DFT results

According to r2SCAN+rVV10, lanthanum nickel manganite (space group P63/mmc) has a density of 6.52 g/cm³, an energy above competing phases of 422 meV/atom and a cohesive energy of 5.88 eV/atom. In experiments on CaZrF6 (Fm-3m), the highest zone-centre phonon is 637 cm⁻¹ (powder, 295 K, micro-Raman). At the r2SCAN+rVV10, harmonic level, calcium hexafluorozirconate (space group P21/m) shows a lowest optical phonon at Γ (negative if imaginary) by r2SCAN of 125 cm⁻¹, a highest phonon at Γ without the LO shift by r2SCAN of 573 cm⁻¹, a lowest phonon among the waves that double the cell (negative if imaginary) by r2SCAN of 67 cm⁻¹, a most imaginary phonon (negative, or 0 if there is none) by r2SCAN of 0 cm⁻¹, a top of the phonon spectrum by r2SCAN of 631 cm⁻¹ and a mean phonon frequency by r2SCAN of 295 cm⁻¹. According to r2SCAN+rVV10, BaThBr6 (space group C2/c) has a formation energy of -2.1 eV/atom. At the r2SCAN+rVV10 level, Fe4 Ni1 S4 (space group Cmcm) shows a density of 4.53 g/cm³, an energy above competing phases of 108 meV/atom, a cohesive energy of 4.48 eV/atom and a states at Fermi level of 0.28 per eV per atom. According to r2SCAN, In1 O2 Rb1 (space group R-3m) has a volume of 16 Å³/atom. According to PBEsol, at 300 K with vibrations, Nb1 V2 (space group Fd-3m) has a volume at 300 K with vibrations by PBEsol of 14.83 Å³ per atom. In the lab, Mn3N2 (I4/mmm) shows a formation enthalpy of -194 kJ/mol (give or take 0.016, for the composition Mn₃N₁.₉₅, by oxide melt solution calorimetry). At the PBE level, manganese(II) nitride (space group I4/mmm) (non-spin-polarized) shows a formation energy of 0.0 eV/atom. According to r2SCAN+D3, needle-like strontium hafnium selenide has a formation energy of -1.9 eV/atom. According to r2SCAN, Ga1 Lu1 O3 (space group R3c) has a formation energy of -2.9 eV/atom. At the a fit to the RPA's screening (on r2SCAN's bands) level, zinc phosphorus triselenide (space group R-3) shows an inverse range of the screening of 1.22 Å⁻¹. At the HSE06 level, Li2SnN2 (space group P-3m1) shows a calculated band gap of 3.2 eV. According to PBE, C1 Li1 (space group Immm) has a calculated band gap of 3.3 eV. Experiment gives PbI2 (trigonal, P-3m1) a formation enthalpy of -175.5 kJ/mol (298 K). At the PBE level, lead(II) iodide (space group P-62m) shows a formation energy of -0.5 eV/atom. At the r2SCAN+U level, Fe1 Na2 O4 Sc1 (space group P2/m) shows a magnetic moment of 0.0 μB/atom. According to PBE, lanthanum iron borate (space group R32) has a calculated band gap of 1.0 eV. According to r2SCAN, Hf5Be2P (space group I4/mcm) has a volume of 17 Å³/atom. At the r2SCAN+U level, Fe1 O5 Rb2 Y2 (space group P1) shows a density of 4.98 g/cm³ and an energy above competing phases of 63 meV/atom. At the r2SCAN level, Rb2CuF5 (space group P4/mmm) shows a magnetic moment of 0.0 μB/atom. According to HSE06, ReIrGa6 (space group Pmn21) has a calculated band gap of 1.1 eV. Measurements on NiHg (AuCu (L1_0) type, P4/mmm) find a density of 15.4 g/cm³ (X-ray density, X-ray diffraction). According to PBEsol, NiHg (space group Pm-3m) has a density of 14.61 g/cm³ and a states at Fermi level of 0.60 per eV per atom. At the r2SCAN level, barium selenite (space group P21/m) shows a volume of 17 Å³/atom. At the r2SCAN level, Au2 O4 Sr1 (space group I41/a) shows a magnetic moment of 0.0 μB/atom. According to r2SCAN+U, La2 Ni1 O6 Rh1 (space group P21/m) has a density of 7.21 g/cm³ and an energy above competing phases of 14 meV/atom. At the r2SCAN level, Hf1 Rh2 Sb2 Ti1 (space group I-42d) shows a volume of 20 Å³/atom. At the PBE level, C1 Ce1 Se1 Zr1 (space group P63mc) shows a formation energy of -1.1 eV/atom. At the LAK level, Mg5 P4 Sr1 (space group P-3m1) shows a volume of 21 Å³/atom. At the PBE level, enargite-type copper thiophosphate shows a calculated band gap of 0.9 eV. At the HSE06 level, O20 Sr1 V8 (space group P2) shows a formation energy of -2.5 eV/atom. According to PBE, Mn1 O4 Rb3 (space group I-42m) has a density of 3.59 g/cm³ and a cohesive energy of 3.99 eV/atom. At the PBE level, Cs3LiPb4 (space group Cmcm) shows a density of 5.21 g/cm³, an energy above competing phases of 21 meV/atom and a cohesive energy of 2.19 eV/atom. When Ga2S3 (monoclinic, Cc) is measured, the band gap is 3.05 eV (single crystal, 300 K, thermoreflectance). According to HSE06, gallium sesquisulfide (space group C2/m) has a calculated least direct gap of 1.64 eV. At the r2SCAN+rVV10 level, Br1 Gd1 La2 O4 (space group P4/mmm) (remark: the magnetic order is undecided) shows a magnetic moment of 0.0 μB/atom.